Computed values

Compound  Symmetry  Case  Functional  Remark  Result  observed
Cs2AgTaS4  Fddd  -1.5% uniaxial strain along [100]  AM05  doubtful  electron band mass 2.82 m_e  -
Ti₄CdAlC₂  P6̄m2, no. 187  -  DFT (PBE)  -  unit-cell edge length a 3.082 Å; lattice parameter c 14.15 Å; mass density 5.062 g/cc; mean NN distance 2.329 Å  -
LiPt  Pm3̄m, no. 221  -  SevenNet-l3i5 (machine-learned potential)  -  formation energy from the elements -0.5 eV per atom  -
GePb₃C₃Sn  Pmm2, no. 25  -0.75% [100] uniaxial strain  DFT (PBEsol)  -  calculated band gap 0.0 eV  -
Sc₃GaAlN₅  R3m, no. 160  -  MACE-MPA-0 (machine-learned potential)  -  lowest Γ-point phonon frequency excluding acoustic modes (imaginary reported as negative) 95.52 1/cm  -
Mo2Se3Te  P3m1  -  PBE+D3(BJ)  -  calculated band gap 0.6 eV  Mo2Se3Te (alloy, P63/mmc): optical gap 1.42 eV (1 layer, photoluminescence peak)
K2CrO4  Cmcm  on the lattice of Ag2CrO4  r2SCAN meta-GGA  without LO-TO splitting  highest phonon wavenumber at q = 0 (without LO–TO splitting) 1067 1/cm  -
MnHg₂Sn₂  Fmmm, no. 69  -  MACE-MPA-0 (machine-learned potential)  -  formation energy from the elements 0.1 eV per atom  -
SiO2  P6422  -  r2SCAN meta-GGA  -  unit-cell edge length a 5.059 Å; lattice parameter c 5.541 Å; mass density 2.437 g/cc; mean NN distance 1.608 Å; minimum distance from O to its nearest neighbors 1.608 Å; longest center-to-vertex distance in the O coordination polyhedron 1.608 Å  a = 5.01, c = 5.47 Å (high quartz (hexagonal), high-temperature form), density 2533 kg/m³ (β-quartz, high-temperature phase)
PbSnSSe  R3m, no. 160  -  DFT (PBE)  -  cell volume per atom 27 Å³/atom  -
Cd₃ZnS₄  P4̄3m, no. 215  -  DFT-LDA  doubtful  one-third of the trace of the high-frequency dielectric tensor 6.531  -
Sn₆O  P3̄1c, no. 163  -  DFT (PBE)  -  formation energy from the elements -0.1 eV per atom  -
WMoTe4  -  sheet, -1.2% biaxial strain in its plane  DFT (PBEsol)  -  conduction band minimum below the vacuum level 3.6 eV  -
ScInN₂  R3̄m, no. 166  -  DFT (PBE)  doubtful  electron band mass 0.21 m_e  -
TiMo₃N₂  Imm2, no. 44  -  PET-MAD-S 1.6 (machine-learned potential)  -  cell volume per atom 12 Å³/atom  -
WTeS  -  two-dimensional crystal  Stillinger-Weber (force field)  without LO-TO splitting  highest phonon wavenumber at q = 0 (without LO–TO splitting) 473 1/cm  -